Benchmark for YCrB4 (Pbam)

Density
- calculated, revTPSS: 5.3 g/cm³
- calculated, DFT-PBEsol: 5.35 g/cm³
- calculated, DFT (r2SCAN): 5.18 g/cm³
- calculated, r2SCAN+rVV10: 5.21 g/cm³
- measured: 5.14 g/cm³ (YCrB4 type)

Volume
- calculated, r2SCAN+rVV10: 9.79 Å³/atom
- calculated, revTPSS: 9.62 Å³/atom
- calculated, DFT-PBEsol: 9.53 Å³/atom
- calculated, DFT (r2SCAN): 9.84 Å³/atom
- calculated, DFT-PBE: 9.75 Å³/atom
- measured: 9.87 Å³/atom (diffraction)

Band gap
- calculated, DFT-PBEsol: 0.07 eV
- calculated, hybrid DFT (HSE06): 0.00 eV
- calculated, revTPSS: 0.00 eV
- calculated, DFT (r2SCAN): 0.00 eV
- calculated, r2SCAN+rVV10: 0.00 eV
- measured: 0.2 eV (orthorhombic YCrB4 type, 300 K, X-ray absorption and emission spectroscopy)